LiCrO3 [R3c], double counting: following, bands: pbesol, kelvin: 600 by PBEsol+DMFT at 600 K -> magnetic-ion character at the poorer band edge in DMFT, set to 0 if gapless or if a wide band determines the gap 0.00 %
AlTiMo3N6 (11-20) surface [P6_322] by DFT-PBEsol -> work function φ 4.1 eV
In12P10S3 [Cc] by AMSET (on r2SCAN's bands) -> electron mobility in the cell 854.7 cm²/Vs, μh in the photovoltaic cell 31.5 cm²/Vs
CoO2H [Pbcn], NM calculation by r2SCAN+rVV10 -> volume per atom 7 Å³/atom; vs measured: CoO2H (P63/mmc): volume = 7.77 Å³/atom (diffraction)